Computed values

crystal, space group, theory, result, measured
Al2GaN3, Cm, PBE0+D4, theoretical smallest valence-to-conduction band gap at the same k-point 5.212 eV, "Al2GaN3 (alloy, P63mc): band gap = 4.87 eV (film, optical transmittance and reflectance)"
Cd3MgSe2Te2, P3m1, SevenNet-0 (machine-learned potential), bulk modulus K 38 GPa, -